Simulation summary

PbPd₂As₂ (#129) by GGA-PBE → unit-cell edge length a 4.417 Å, c 10.44 Å, crystal density 9.291 g/cm³, avg. NN distance rNN 2.697 Å, minimum interatomic distance 2.516 Å
(100)-oriented collapsed tetragonal CaFe₂As₂ surface, 5.9 Å thick film by optB88-vdW (remark: doubtful) → E_vac − EF 4.24 eV [experiment: CaFe2As2 (122-type iron arsenide, I4/mmm): work function 2.7 eV ((001) face, photoemission spectroscopy)]